{"formula": "Cr7Se8", "sg": "C2/m, no. 12", "case": "(11-1)-oriented surface", "xc": "DFT-r2SCAN", "work function Φ [eV]": 4.36}
{"formula": "L21 Co2CrGa", "case": "(110)-oriented surface", "xc": "DFT-r2SCAN", "work function Φ [eV]": 4.62}
{"formula": "Mg2In", "sg": "P-62m, no. 189", "case": "(10-10)-oriented surface", "xc": "DFT-r2SCAN", "work function Φ [eV]": 3.93}
{"formula": "B2 RuGa", "sg": "Pm-3m", "case": "(211) surface", "xc": "DFT-r2SCAN", "work function Φ [eV]": 4.61}
{"formula": "Bi3GeSe6", "sg": "Cmc2_1, no. 36", "case": "(110)-oriented surface", "xc": "r2SCAN+rVV10", "work function Φ [eV]": 4.34}
{"formula": "MoCoB", "sg": "Pnma, no. 62", "case": "(101)-oriented surface, spin-paired calculation", "xc": "DFT-r2SCAN", "work function Φ [eV]": 4.82}
{"formula": "Nb7Ru6B8", "sg": "P6/m, no. 175", "case": "(12-31)-oriented surface", "xc": "DFT-r2SCAN", "work function Φ [eV]": 4.51}
{"formula": "PbTe2", "sg": "P-3m1, no. 164", "case": "(10-10)-oriented surface", "xc": "r2SCAN+rVV10", "work function Φ [eV]": 4.50}
{"formula": "Zr8C2N3", "sg": "C2/m, no. 12", "case": "(11-1)-oriented surface", "xc": "DFT-r2SCAN", "work function Φ [eV]": 3.32}
{"formula": "Bi2InS4", "sg": "R-3m, no. 166", "case": "(0001)-oriented surface", "xc": "r2SCAN+rVV10", "work function Φ [eV]": 5.02}
{"formula": "Hf5ZnSb3", "sg": "P6_3/mcm, no. 193", "case": "(11-20)-oriented surface", "xc": "DFT-r2SCAN", "work function Φ [eV]": 3.76}
{"formula": "GdRhTe", "sg": "Pnma", "case": "(110) surface", "xc": "r2SCAN+rVV10", "work function Φ [eV]": 3.66}
{"formula": "Y5Sb3", "sg": "P6_3/mcm, no. 193", "case": "(0001)-oriented surface", "xc": "DFT-PBEsol", "work function Φ [eV]": 2.61}
{"formula": "Sr3Pt2", "sg": "R-3", "case": "(11-20) surface", "xc": "r2SCAN+rVV10", "work function Φ [eV]": 2.62}
{"formula": "CuGa", "sg": "Pnma, no. 62", "case": "(210)-oriented surface", "xc": "RPBE", "work function Φ [eV]": 4.20}
{"formula": "Sc4GeS2", "sg": "R-3m, no. 166", "case": "(01-18)-oriented surface", "xc": "DFT-r2SCAN", "work function Φ [eV]": 3.58}
{"formula": "La3Au7Ge4", "sg": "C2/m, no. 12", "case": "(010)-oriented surface", "xc": "DFT-r2SCAN", "work function Φ [eV]": 3.91}
{"formula": "CuAl2-type Cr2B", "case": "(312)-oriented surface, spin-paired calculation", "xc": "DFT-r2SCAN", "work function Φ [eV]": 4.59, "observed": "Cr2B (phase not stated): work function = 2.58 eV (298 K)"}
{"formula": "perovskite SrIrO3", "case": "(100)-oriented surface", "xc": "DFT-r2SCAN", "work function Φ [eV]": 5.16, "observed": "SrIrO3 (orthorhombic perovskite, Pnma): work function = 5.3 eV (film, XPS secondary electron cut-off)"}
{"formula": "SrNi2Ge", "sg": "P63/mmc", "case": "(0001) surface, no spin", "xc": "DFT-PBEsol", "work function Φ [eV]": 2.22}
{"formula": "HfTi2O", "sg": "Cmmm, no. 65", "case": "(130)-oriented surface", "xc": "r2SCAN+rVV10", "work function Φ [eV]": 4.47}
{"formula": "Rb2AgIn7", "sg": "P-4m2, no. 115", "case": "(112)-oriented surface", "xc": "DFT-r2SCAN", "work function Φ [eV]": 3.38}
{"formula": "LaZnGe", "sg": "P63/mmc", "case": "(11-28) surface", "xc": "DFT-r2SCAN", "work function Φ [eV]": 3.40}
{"formula": "TcPdAl2", "sg": "P4/mmm", "case": "(111) surface", "xc": "DFT-r2SCAN", "work function Φ [eV]": 4.63}